{"compound": "LiTiNO", "space_group": "P-6m2", "system": "on the lattice of LiHfNO", "method": "HSE", "calculated band gap Eg [eV]": 1.48}
{"compound": "InScSe2", "space_group": "#194", "system": "(0001) plane strained biaxially by +1%", "method": "HSE", "calculated band gap Eg [eV]": 0.57}
{"compound": "GaLi5O4", "space_group": "#10", "system": "at the lattice parameters of Li5InO4", "method": "HSE", "calculated band gap Eg [eV]": 4.78}
{"compound": "CoMoSi", "space_group": "#189", "method": "HISS", "calculated band gap Eg [eV]": 0.00}
{"compound": "Ru3Nb", "space_group": "#139", "system": "at the lattice parameters of NbAl3", "method": "AM05", "calculated band gap Eg [eV]": 0.00, "experiment": "unstrained Ru3Nb (phase not stated): band gap 0 eV (a metal, no gap)"}
{"compound": "rutile MgF2", "space_group": "#136", "system": "starting from orthorhombic Pnnm", "method": "rMGGAC", "calculated band gap Eg [eV]": 8.53, "experiment": "band gap 12.4 eV (reflectance)"}
{"compound": "GaInCu2O4", "space_group": "#12", "method": "HSE", "calculated band gap Eg [eV]": 1.88}
{"compound": "ZnAgMg", "space_group": "#74", "method": "HSE", "calculated band gap Eg [eV]": 0.00}
{"compound": "Cs2Na2Mg4SbAs3", "space_group": "I4mm", "system": "-2.4% biaxial strain in the (001) plane", "method": "B1WC", "calculated band gap Eg [eV]": 1.55}
{"compound": "Cu3K3As2", "space_group": "#166", "method": "LDA", "calculated band gap Eg [eV]": 1.08}
{"compound": "Ba2SrSi6", "space_group": "R-3", "method": "HSE", "calculated band gap Eg [eV]": 0.00}
{"compound": "Sn2GeSi", "space_group": "#160", "method": "evGW0@r2SCAN", "calculated band gap Eg [eV]": 0.63}
{"compound": "MgRb2H4", "space_group": "#139", "system": "at the lattice parameters of Cs2MgH4", "method": "DD-RSH-CAM", "calculated band gap Eg [eV]": 5.48}
{"compound": "dreyerite (VBiO4)", "system": "-0.8% axial strain in the [100] direction", "method": "PBE0", "calculated band gap Eg [eV]": 4.55}
{"compound": "RuZr2Si2", "space_group": "#71", "system": "+1% axial strain in the [001] direction", "method": "HSE", "calculated band gap Eg [eV]": 0.00}
{"compound": "Fe2LiSiP", "space_group": "#107", "method": "vdW-DF-cx", "calculated band gap Eg [eV]": 0.00}
{"compound": "B3 MgTe", "method": "PBEsol+D3(BJ)", "calculated band gap Eg [eV]": 2.57, "experiment": "band gap 3.6 eV"}
{"compound": "33R-SiC", "space_group": "#160", "method": "GGA-PBEsol", "calculated band gap Eg [eV]": 1.88, "experiment": "band gap 3.0 eV (33R, 4.2 K)"}
{"compound": "Zr4O2SbS", "space_group": "#187", "method": "HSE", "calculated band gap Eg [eV]": 0.00}
{"compound": "VZrC", "space_group": "#11", "method": "HSE", "calculated band gap Eg [eV]": 0.00}
{"compound": "Nb2Si3C5", "space_group": "R3m", "method": "r²SCAN", "calculated band gap Eg [eV]": 0.00}
{"compound": "MoB3", "space_group": "#166", "method": "HSE", "calculated band gap Eg [eV]": 0.00}
{"compound": "PbFeCo2", "space_group": "#225", "method": "r²SCAN", "calculated band gap Eg [eV]": 0.00}
{"compound": "AgSbO2", "space_group": "#15", "system": "at the lattice parameters of NaSbO2", "method": "DD-r2SCANH", "calculated band gap Eg [eV]": 2.51}